Q: What does PET-OMat-S (machine-learned potential) give for HfTiZn₄Al₂ (space group #187)?
A: The G_Hill is 18.80 GPa, the Hill Young's modulus E_H is 52.85 GPa, the single-crystal elastic constant C11 is 117.6 GPa, the single-crystal elastic constant C12 is 101.0 GPa, the single-crystal elastic constant C13 is 75.41 GPa and the single-crystal elastic constant C33 is 110.2 GPa.

Q: What does HSE06 give for BaSr₂Tl₃S₃Cl₃ (space group #8) (+2% biaxial strain parallel to (001))?
A: The calculated direct gap E_g,dir is 3.305 eV.

Task: estimate the rVV10 result for Ga2SnPbSe2 (space group R3m) (remark: doubtful: the cells may differ in a second way, such as a distortion that only some of them made, so their differences needn't come from the stated change).
Answer: bulk modulus 33 GPa

Task: estimate the HISS result for Ti₂TaNbC₄ (space group #99).
Answer: calculated band gap E_g 0.0 eV

Q: What does HSE06 give for SnSi₇ (space group #215) (remark: doubtful: it includes the strain energy of another functional's geometry)?
A: The ΔH_mix from the Fd3̄m end members Si and Sn is 80.37 meV/atom.

Task: estimate the r²SCAN result for PtCd₅ (space group #187).
Answer: ρ_0λ along c 12.01 10⁻¹⁶ Ω m²

Task: estimate the r²SCAN result for WRuN₂ (space group #156) (remark: doubtful: it relaxed to a cell whose proportions differ from the given one's by over 8%).
Answer: in-plane ρ_0 × λ (⊥ c) 14.10 10⁻¹⁶ Ω m² and ρ_0λ along c 28.91 10⁻¹⁶ Ω m²

Task: estimate the BEEF-vdW result for BeCd3TeSe3 (space group R3m).
Answer: G_Hill 17.91 GPa, Hill Young's modulus E_H 47.41 GPa, frequency of the highest optical mode at Γ in the computed cell 391.5 cm-1, excess enthalpy over a mechanical mixture of P4̄3m BeCd₃Se₄ and P4̄3m BeCd₃Te₄ 11.69 meV/atom, VRH Poisson's ratio 0.323 and longitudinal sound speed in the polycrystalline material 3.623 km/s

Task: estimate the PBEsol result for NiAs-type SnCu (space group P63/mmc) (-2.4% biaxial strain in the (10-10) plane) (remark: doubtful).
Answer: strain energy E_s 8.759 meV/atom

Task: estimate the MN12-SX result for Cu₂Ge₂STe₃ (space group #160).
Answer: calculated band gap E_g 0.0 eV

Experiment gives MnCoNiAl (alloy, Pm-3m) a saturation moment per atom of 1.175 μB (5 K, magnetisation isotherm to 50 kOe).
Q: What does WC give for MnCoNiAl (space group F-43m)?
A: The magnetic moment per atom is 1.2 μ_B/atom.

Q: What does r²SCAN give for PbHg₂ZnTe₃S (space group #25)?
A: The avg. distance from S to its 4 NNs is 2.719 angstrom.